[DFT-r2SCAN] rock-salt ScS (Fm-3m): shear modulus = 60 GPa, Young's modulus = 152 GPa
[HSE06+D3] AgIn2AsTe2 (I-4m2): theoretical band gap = 0.65 eV
[DFT-r2SCAN] Ti4GeN3 (P63/mmc), (10-12) surface: work function = 3.31 eV
[DFT-r2SCAN] Sr3Ir(CN)3 (P63/m), temperature: 600, carriers: holes, doping: 19: longitudinal modulus, as AMSET was given it = 95 GPa
[DFT-r2SCAN] wurtzite aluminium nitride (P63mc): energy of formation = -1.64 eV per atom [measured: formation enthalpy -318.6 kJ/mol (hexagonal)]
[G0W0@r²SCAN] Si2(CN2)N2 (Aea2): theoretical least direct gap by G0W0 with spin-orbit coupling = 7.24 eV, theoretical excess of the least direct gap over the band gap by G0W0 with spin-orbit coupling = 0.03 eV
[r²SCAN+rVV10] Ga2GeO5 (P-1), (101) surface: surface energy = 1.31 J/m²
[an optimally tuned hybrid (PBE-based)] beta-distrontium silicate: tuned share of exact exchange at short range = 32.7 %, spread of the Wannier function that it's tuned on = 1.03 Å²
[r²SCAN, harmonic] B20 RuGe (P213), element: Ge: root-mean-square displacement of Ge along one axis at 298 K by r2SCAN = 0.0678 Å
[optB86b-vdW] Y2ZnTe (Cmcm): energy of formation = -0.89 eV per atom
[Boltzmann equation in r²SCAN] KCuS (Pnma): share of the lattice thermal conductivity that is tunnelling between modes at 300 K by the Boltzmann equation in r2SCAN = 8.01 %, ratio of the best direction's lattice thermal conductivity to the worst's at 300 K by the Boltzmann equation in r2SCAN = 2.36, lattice thermal conductivity in its worst direction at 300 K by the Boltzmann equation in r2SCAN = 1.12 W/(m K), mean width of the phonons, as a share of their frequency, at 300 K by the Boltzmann equation in r2SCAN = 3.87 %, mean lattice thermal conductivity at 300 K by the Boltzmann equation in r2SCAN = 1.67 W/(m K)
[DFT-r2SCAN] SrRuO4 (I41/a): net moment = 0.00 μB per atom
[r²SCAN+rVV10] Ba2Cu6P3 (P-62m): energy of formation = -0.52 eV per atom
[r²SCAN+rVV10] Ag5Cl7 (P-1): volume = 22.4 Å³ per atom
[r²SCAN+rVV10] KNaSO4 (P3m1): net moment = 0.00 μB per atom
[DFT-HSE06] pyrochlore Y2Pt2O7: energy of formation = -2.10 eV per atom
[r²SCAN with the coupling to phonons] Sc4GeS3 (I4/mmm): Sommerfeld coefficient γ in r2SCAN, with any correction for spin-orbit coupling = 9.08 mJ/(mol K²)
[Ziman's formula (on r²SCAN's electron-phonon coupling, with PBEsol's spin-orbit correction)] Y5TeS5 (C2/m): rise of the phonon-limited resistivity with temperature at 300 K in r2SCAN, with any correction for spin-orbit coupling = 0.360 % per K
[DFT-r2SCAN] Sc2Mg2Rh (I4/mmm): bulk modulus = 63 GPa
[DFT-r2SCAN] LaPd6Sn4 (P-6m2): bulk modulus = 124 GPa
[HSE06, on the structure from r²SCAN+U, of the electrons alone, at long wavelengths] TlMnF4 (C2/c): birefringence = 0.008, refractive index = 1.738
[DFT-HSE06] CrVO4-type indium(III) phosphate: volume = 12.3 Å³ per atom [measured: volume 11.75 Å³/atom (diffraction)]
[DFT-r2SCAN] τ-manganese aluminum (P4/mmm): depth of absorption at 30.4 nm by TDDFT = 43.1 nm, depth of absorption at 58.4 nm by TDDFT = 21.7 nm, reflectance at 30.4 nm by TDDFT = 0.19 %, reflectance at 58.4 nm by TDDFT = 7 %
[r²SCAN+U] Ni6(P3O10)(P2O7)2 (P21/m): density = 3.82 g/cm³, energy above competing phases = 29 meV/atom, states at Fermi level = 0.27 per eV per atom